Calculated properties

Ru3Be (P4/mmm) / DFT-r2SCAN / calculated energy gap 0.0 eV
Ba2MgSi2O7 (C2/c, No. 15) / DFT-r2SCAN / calculated energy gap 5.2 eV; vs expt.: Ba2MgSi2O7 (phase not stated): band gap = 7.44 eV (approximate, host of Eu-doped phosphor, photoluminescence excitation)
CsZr3RuSb3 (P6_3/m, No. 176) / r2SCAN+rVV10 / calculated energy gap 0.0 eV
Al2WO6 (P-31m, No. 162) / DFT-HSE06 / calculated energy gap 3.8 eV
GaTeBr (P3m1, No. 156), start: r²SCAN / GW (G0W0@r2SCAN) / calculated energy gap 3.1 eV
Pb2VO2F5 (P-1) / DFT-HSE06 / calculated energy gap 3.9 eV
wurtzite CdS / DFT-HSE06 / calculated energy gap 2.2 eV; vs expt.: band gap = 2.41 eV (wurtzite, direct)
Si2PS3 (P2/m, No. 10) / HSE06+D3 / calculated energy gap 2.3 eV
NbS2Br2 (C2/m, No. 12) / DFT-HSE06 / calculated energy gap 2.3 eV
KCuTe (P6_3/mmc, No. 194) / DFT-r2SCAN / calculated energy gap 1.1 eV
wurtzite InAs / DFT-HSE06 / calculated energy gap 0.4 eV; vs expt.: InAs (wurtzite, P63mc): band gap = 0.48 eV (nanostructure, 10 K, polarized photocurrent spectroscopy)
Rb2(CO2)2(C2O4) (C2/m, No. 12) / DFT-HSE06 / calculated energy gap 4.7 eV
KLi2PS4 (I-42m) / GW (G0W0@r2SCAN) / calculated energy gap 4.6 eV
AgI3 (R-3m, No. 166) / DFT-HSE06 / calculated energy gap 0.7 eV
SrBPO5 (P3121) / DFT-HSE06 / calculated energy gap 7.4 eV
ideal beta-cristobalite SiO2 / DFT-HSE06 / calculated energy gap 7.2 eV; vs expt.: SiO2 (phase not stated): band gap = 9.0 eV (indirect)
Cd(OCN)2 (P-3m1) / rev-vdW-DF2 / calculated energy gap 3.5 eV
Th2Ru (I4/mcm, No. 140) / DFT-PBEsol / calculated energy gap 0.0 eV
B4P4N4Se3 (C2/m, No. 12) / DFT-HSE06 / calculated energy gap 2.8 eV
BaSr3Cu8O16 (P-4) / DFT-r2SCAN / calculated energy gap 1.0 eV
PbCeV2O8 (I-4m2, No. 119) / DFT-HSE06 / calculated energy gap 1.7 eV
PbZrI6 (R3, No. 146) / rev-vdW-DF2 / calculated energy gap 1.7 eV
RbAlSiTe4 (P4/nbm, No. 125) / evGW0 / calculated energy gap 2.6 eV
KLaO2 (R-3m, No. 166) / DFT-HSE06 / calculated energy gap 5.2 eV